Simulation summary

W by r²SCAN -> average volume per atom 15.7 Å³ per atom [experiment: volume 15.85 Å³/atom (diffraction)]